## Ag1 Cu1 P1 S4 [I-4]
DFT (LDA) results
volume per atom: 20.1 Å³ per atom

## Zr2TiAg [P42/mmc]
EAM (force field) results
remark: without LO-TO splitting
highest-frequency Γ mode without LO–TO splitting: 335 cm-1

## Mn<sub>2</sub>SnS<sub>4</sub> (manganese tin sulfide) [Cmmm]
DFT-r2SCAN results
wavenumber of the lowest-lying optical phonon at the Brillouin zone centre (negative if imaginary): 74.70 cm-1

## Al3 Cu1 Sb2 Te2 [P-4m2]
DFT-r2SCAN results
harmonic mean of the directional hole effective masses: 0.286 m_e

## LaIn2BiTe2S2 [P2/m]
PET-OMat-S (machine-learned potential) results
Hill-averaged shear modulus G<sub>H</sub>: 15.79 GPa
Young's modulus (Voigt–Reuss–Hill average): 40.51 GPa
highest zone-center phonon frequency of the computed cell: 209.5 cm-1
polycrystalline Poisson's ratio ν (Hill average): 0.282
polycrystalline P-wave velocity: 3.038 km/s
polycrystalline shear wave velocity: 1.673 km/s

## Cl3 H1 Rb4 [Cmmm], under 4 GPa pressure
DFT-HSE06 results
theoretical lowest direct bandgap: 5.428 eV

## intermetallic Nb<sub>5</sub>Zn [Cmmm]
HSE03 results
polycrystalline shear wave velocity: 2.411 km/s
Debye temperature derived from elastic moduli: 312.9 K

## BaPtGe3 [I4mm]
OFR2 results
density of states within about 0.2 eV of the Fermi energy: 0.354 states/eV per atom

## BaLa2ZrO6 [R3]
SevenNet-l3i5 (machine-learned potential) results
remark: without LO-TO splitting
highest-frequency Γ mode without LO–TO splitting: 569 cm-1

## Ge2 O8 Sn1 Ti1 [Imm2]
DFT-r2SCAN results
harmonic mean of the directional hole effective masses: 1.505 m_e

## BaAg<sub>2</sub>Br<sub>8</sub> (barium silver bromide) [I422], [110] axis strained uniaxially by +1%
PET-MAD-S 1.6 (machine-learned potential) results
remark: doubtful: it relaxed to a cell whose proportions differ from the given one's by over 8%
wavenumber of the lowest-lying optical phonon at the Brillouin zone centre (negative if imaginary): 21.39 cm-1

## Ag4Au2TaNbS8 [P-4m2], -3% biaxial strain in the (001) plane
DFT-HSE06 results
theoretical energy gap: 2.20 eV

## La<sub>2</sub>ZnSi (lanthanum zinc silicide) [Amm2]
DFT-PBEsol results
enthalpy of formation: -0.52 eV atom⁻¹

## Al<sub>4</sub>GaAs<sub>5</sub> (aluminum gallium arsenide) [Imm2]
OFR2 results
remark: doubtful
effective mass of electrons: 0.33 m_e

## dilithium peroxide [P4<sub>2</sub>/mnm], biaxially strained by -1% in the (001) plane
DFT-r2SCAN results
volume per atom: 9.4 Å³ per atom
experiment: unstrained LiO (P63/mmc): volume = 8.37 Å³/atom (diffraction)

## B2 Nb1 O6 Rb1 [R-3]
AM05 results
remark: doubtful
effective mass of electrons: 0.99 m_e

## KBaAs (potassium barium arsenide) [F-43m]
DFT-PBEsol results
theoretical energy gap: 0.90 eV

## half-Heusler LuPtBi [F-43m]
PET-OMAD-S (machine-learned potential) results
bulk modulus B: 100 GPa

## Ag3Ga [Pm-3m]
PET-OMat-S (machine-learned potential) results
wavenumber of the lowest-lying optical phonon at the Brillouin zone centre (negative if imaginary): 81.26 cm-1

## AgInGeO4 [I-4]
DFT-PBEsol results
effective mass of electrons: 0.25 m_e

## Sr2PdLiN [P4/mmm]
DFT-r2SCAN results
enthalpy of formation: -0.55 eV atom⁻¹

## F1 Te1 Y1 [P6<sub>3</sub>mc]
GLLB-SC results
effective mass of electrons: 0.90 m_e

## SnSi<sub>2</sub> (tin silicide) [I-4m2], under 6 GPa pressure
DFT-PBEsol results
remark: doubtful: the gap is so narrow that the bands may be crossed or inverted
theoretical lowest direct bandgap: 0.155 eV

## hexagonal hafnium diboride, biaxially strained by +0.75% in the (10-10) plane
DFT-PBEsol results
wavenumber of the lowest-lying optical phonon at the Brillouin zone centre (negative if imaginary): 438.3 cm-1

## FrNaHgS<sub>2</sub> (francium sodium mercury sulfide) [I-4m2]
DFT-PBEsol results
Debye temperature derived from elastic moduli: 162.7 K

## CuC<sub>4</sub>N<sub>2</sub>H<sub>4</sub>Cl<sub>2</sub> [C2/m], under 1.5 GPa pressure
HSE06+D3(BJ) results
wavenumber of the lowest-lying optical phonon at the Brillouin zone centre (negative if imaginary): 104.3 cm-1

## Ta<sub>2</sub>VC<sub>3</sub> (tantalum vanadium carbide) [P4/mmm]
DFT-r2SCAN results
lattice parameter a: 3.100 Å
c-axis lattice parameter: 13.14 Å
D<sub>calc</sub>: 11.81 g/cm3
average nearest-neighbor distance: 2.146 Å

## Cd3 Mg2 Se1 Te4 [R3m]
vdW-DF2 results
remark: doubtful: it includes the strain energy of another functional's geometry
enthalpy of formation: -0.69 eV atom⁻¹

## intermetallic Y<sub>3</sub>Au<sub>2</sub>In [P4/mmm], biaxially strained by -1% in the (100) plane
DFT-r2SCAN results
density of states within about 0.2 eV of the Fermi energy: 0.564 states/eV per atom
total energy per atom referenced to zero strain: 1.541 meV atom⁻¹
average in-plane stress (tensile positive): -1.026 GPa

## Ag2 Rb2 Se1 Te1 [P-6m2], using the K<sub>2</sub>Ag<sub>2</sub>SeTe cell parameters
r2SCAN0 results
theoretical lowest direct bandgap: 1.881 eV

## Rb3SbSe4 [I-43m]
vdW-DF2 results
harmonic mean of the directional hole effective masses: 1.699 m_e

## Cs2KZrOH5 [I4mm], +1% uniaxial strain along [100], other dimensions held
DFT-PBEsol results
total energy per atom referenced to zero strain: 0.224 meV atom⁻¹
uniaxial stress (tension positive): 0.355 GPa